DFT results

Within DFT-PBEsol, AlGa2InP4 [P-42m, tetragonal] (under biaxial strain of +1% in the (001) plane, other dimensions fixed) (remark: doubtful) is found to have a static permittivity of 12.8. Within HISS+SOC, LaPdSi [P-6m2, hexagonal] (under uniaxial strain of -1.2% in the [1-100] direction) is found to have a calculated band gap of 0.00 eV. Within DFT-PBEsol, double perovskite La2NaO6Ta is found to have a static permittivity of 28.0. Within PET-MAD-S 1.6 (machine-learned potential), In2BP3 [I-4m2] (-1.5% biaxial strain in the (001) plane) is found to have an energy relative to the unstrained cell of 3.815 meV/atom and a mean in-plane stress, positive in tension of -2.046 GPa. In experiments on unstrained NbS (P63/mmc), the volume is 15.42 Å³/atom (diffraction). NiAs-type NbS [P63/mmc] (-3% biaxial strain in the (10-10) plane) was studied in MACE-MPA-0 (machine-learned potential), where its volume equals 15.5 Å³ per atom. Cd2KRbS4Sr [Cm, monoclinic] was studied in DFT (LDA) (remark: doubtful: it includes the strain energy of another functional's geometry), where its energy of mixing from Rb2SrCd2S4 and K2SrCd2S4 in the C2/m structure equals 1.094 meV/atom. Within DFT-r2SCAN, Ag2In [Cm, monoclinic] is found to have a mean distance from the In site to its 12 nearest neighbours of 3.021 Å. Ga4Sb3P [P-43m] (-4.5% uniaxial strain along [111], other dimensions held) was studied in CHGNet 0.3.0 (machine-learned potential) (remark: without LO-TO splitting), where its top optical phonon equals 280 cm⁻¹. CrRh [P4/mmm, tetragonal] was studied in DFT-r2SCAN, where its energy of formation equals 0.10 eV per atom. Sn2BiSbTe5 [R3m] was studied in rVV10, where its bulk modulus equals 30 GPa. Within DFT-PBEsol, GeSiSn [P3m1, trigonal] (under biaxial strain of +2% in the (0001) plane, other dimensions fixed) is found to have a lowest optical phonon at the zone centre (negative if imaginary) of 44.58 cm⁻¹. C2Ge2Mn3Ta [P3m1, trigonal] was studied in DFT-r2SCAN, where its calculated band gap equals 0.00 eV.